Benchmark for Cu2MgSiS4 (Pmn21)

### Volume
| source | value | notes |
|---|---|---|
| measured | 18.83 Å³/atom | 293 K, diffraction |
| RPBE | 19.73 Å³/atom | calculated |
| LAK | 19.32 Å³/atom | calculated |
| PBE0 | 18.95 Å³/atom | calculated |
| HSE06 | 18.98 Å³/atom | calculated |
| r2SCAN | 18.63 Å³/atom | calculated |
| vdW-DF-cx | 18.55 Å³/atom | calculated |
| PBEsol | 18.31 Å³/atom | calculated |
| revPBE | 19.55 Å³/atom | calculated |
| LDA | 17.86 Å³/atom | calculated |
| optB88-vdW | 19.04 Å³/atom | calculated |
| AM05 | 18.42 Å³/atom | calculated |
| r2SCAN+D4 | 18.41 Å³/atom | calculated |
| PBE | 19.06 Å³/atom | calculated |
| SCAN | 18.49 Å³/atom | calculated |

### Density
| source | value | notes |
|---|---|---|
| measured | 3.392 g/cm³ | orthorhombic, from X-ray cell |
| PBE | 3.35 g/cm³ | calculated |
| HSE06+D3 | 3.52 g/cm³ | calculated |
| r2SCAN | 3.43 g/cm³ | calculated |
| r2SCANh | 3.42 g/cm³ | calculated |
| HSE06 | 3.37 g/cm³ | calculated |
| HSEsol | 3.47 g/cm³ | calculated |
| r2SCAN+rVV10 | 3.46 g/cm³ | calculated |
| r2SCAN+U | 3.39 g/cm³ | calculated |

### Band gap
| source | value | notes |
|---|---|---|
| measured | 3.2 eV | orthorhombic |
| mBEEF | 2.43 eV | calculated |
| PBEsol | 1.73 eV | calculated |
| AM05+U | 2.48 eV | calculated |
| mBJ | 2.46 eV | calculated |
| MS2 | 2.14 eV | calculated |
| LC-ωPBE, on the r2SCAN structure | 8.06 eV | calculated |
| PBE | 1.62 eV | calculated |
| r2SCAN | 2.22 eV | calculated |
| r2SCANh, on the r2SCAN structure | 2.95 eV | calculated |
| CAM-B3LYP, on the r2SCAN structure | 5.97 eV | calculated |
| r2SCAN+D4 | 2.28 eV | calculated |
| PBE0 | 3.69 eV | calculated |
| B3LYP | 3.23 eV | calculated |
| LDA | 1.67 eV | calculated |